Computed values

Within MACE-MPA-0 (machine-learned potential), GaAlSb$_{2}$ (Cm) (remark: without LO-TO splitting) is found to have an ω$_{max}$(Γ) of 288 cm-1.
Within PET-MAD-S 1.6 (machine-learned potential), Ta$_{2}$TiMo$_{5}$ (I4/mmm) (remark: without LO-TO splitting) is found to have an ω$_{max}$(Γ) of 262 cm-1.
Within SevenNet-l3i5 (machine-learned potential), Na$_{3}$SbF$_{6}$ (R3) (remark: without LO-TO splitting) is found to have an ω$_{max}$(Γ) of 386 cm-1.
Mg$_{2}$Ir$_{4}$InGe$_{3}$ (P-4m2) was studied in PET-OMat-S (machine-learned potential) (remark: without LO-TO splitting), where its ω$_{max}$(Γ) equals 293 cm-1.
WNi$_{2}$ (C2/m) was studied in PET-OMat-S (machine-learned potential) (remark: without LO-TO splitting), where its ω$_{max}$(Γ) equals 242 cm-1.
Within GFN1-xTB (tight binding), CoPtNi$_{2}$Si$_{4}$ (Pm) (remark: doubtful: it relaxed to a cell whose proportions differ from the given one's by over 8%; without LO-TO splitting) is found to have an ω$_{max}$(Γ) of 355 cm-1.
AlVTa2O8 (I-4) was studied in SevenNet-l3i5 (machine-learned potential) (remark: without LO-TO splitting), where its ω$_{max}$(Γ) equals 751 cm-1.
Cs$_{2}$NaMnClF$_{5}$ (I4mm) was studied in PET-OMat-S+D3(BJ) (machine-learned potential) (remark: without LO-TO splitting), where its ω$_{max}$(Γ) equals 507 cm-1.
Within SevenNet-0 (machine-learned potential), Ru$_{2}$Ni (C2/m) (remark: without LO-TO splitting) is found to have an ω$_{max}$(Γ) of 231 cm-1.
SnWO$_{5}$ (C2) was studied in MACE-MPA-0 (machine-learned potential) (remark: without LO-TO splitting), where its ω$_{max}$(Γ) equals 892 cm-1.
Within PET-OMat-S (machine-learned potential), Co$_{4}$AgRu$_{5}$ (P4/mmm) (remark: without LO-TO splitting) is found to have an ω$_{max}$(Γ) of 243 cm-1.
MnGaAl$_{3}$ (Imma) was studied in PET-OMat-S (machine-learned potential) (remark: without LO-TO splitting), where its ω$_{max}$(Γ) equals 523 cm-1.
Within r²SCAN, Ir$_{2}$HgGa (Fm-3m) (remark: without LO-TO splitting) is found to have an ω$_{max}$(Γ) of 171 cm-1.
Within GGA-PBEsol, tetragonal samarium iron carbide (SmFe2C2) (I4/mmm, tetragonal) (remark: without LO-TO splitting) is found to have an ω$_{max}$(Γ) of 620 cm-1.
Within GGA-PBEsol, Zr$_{2}$TiMo$_{9}$ (Immm) (remark: without LO-TO splitting) is found to have an ω$_{max}$(Γ) of 284 cm-1.
C$_{7}$H$_{8}$Se (P2$_{1}$) was studied in rVV10 (remark: without LO-TO splitting), where its ω$_{max}$(Γ) equals 3118 cm-1.
PbMgSn$_{2}$SeS$_{3}$ (Cm) was studied in PET-OMat-S (machine-learned potential) (remark: without LO-TO splitting), where its ω$_{max}$(Γ) equals 240 cm-1.
Ag$_{6}$Pd (R-3) was studied in GFN1-xTB (tight binding) (remark: without LO-TO splitting), where its ω$_{max}$(Γ) equals 158 cm-1.
Within GGA-PBEsol, Tl$_{2}$CdPbS$_{4}$ (I-42m) (remark: without LO-TO splitting) is found to have an ω$_{max}$(Γ) of 304 cm-1.
Within PET-OMat-S (machine-learned potential), La$_{3}$Co$_{2}$Zn$_{2}$ (C2/m) (remark: without LO-TO splitting) is found to have an ω$_{max}$(Γ) of 184 cm-1.
Within MACE-MPA-0 (machine-learned potential), BaMn$_{2}$PSb (I4mm) (remark: without LO-TO splitting) is found to have an ω$_{max}$(Γ) of 297 cm-1.
C$_{2}$H$_{4}$As$_{4}$ (Cc) was studied in rVV10 (remark: without LO-TO splitting), where its ω$_{max}$(Γ) equals 2975 cm-1.
Within GGA-PBEsol, α-ThSi2-type lanthanum disilicide (I4$_{1}$/amd) (remark: without LO-TO splitting) is found to have an ω$_{max}$(Γ) of 414 cm-1.
TaNbCo$_{3}$Ni$_{3}$ (Amm2) was studied in PET-OMat-S (machine-learned potential) (remark: without LO-TO splitting), where its ω$_{max}$(Γ) equals 276 cm-1.
Zr3Ni3Ge2Si (P-62m) was studied in MACE-MPA-0 (machine-learned potential) (remark: without LO-TO splitting), where its ω$_{max}$(Γ) equals 309 cm-1.
layered lithium chromium oxide (R-3m) (uniaxial [0001] strain of -1.6%) was studied in rigid-ion Morse (force field) (remark: not the ground state; without LO-TO splitting), where its ω$_{max}$(Γ) equals 787 cm-1. Experiment gives unstrained LiCrO2 (R-3m) a highest zone-centre phonon of 589 cm⁻¹ (powder, Raman scattering at ambient conditions).
Within r²SCAN, hexagonal tantalum diboride (+3.6% strain along [11-20], no Poisson relaxation) (remark: without LO-TO splitting) is found to have an ω$_{max}$(Γ) of 780 cm-1.
Within PET-MAD-S 1.6 (machine-learned potential), AlB2N2P (P3m1) (remark: without LO-TO splitting) is found to have an ω$_{max}$(Γ) of 996 cm-1.
WNb$_{10}$ (C2/m) was studied in PET-OMat-S (machine-learned potential) (remark: without LO-TO splitting), where its ω$_{max}$(Γ) equals 210 cm-1.
Mo$_{2}$CoAl$_{3}$ (R-3m) was studied in SevenNet-l3i5 (machine-learned potential) (remark: without LO-TO splitting), where its ω$_{max}$(Γ) equals 574 cm-1.
SrLaPt$_{2}$P$_{2}$ (P-3m1) was studied in GGA-PBEsol (remark: without LO-TO splitting), where its ω$_{max}$(Γ) equals 313 cm-1.
Ru4IrCu3Al8 (Amm2) was studied in PET-OMat-S (machine-learned potential) (remark: without LO-TO splitting), where its ω$_{max}$(Γ) equals 394 cm-1.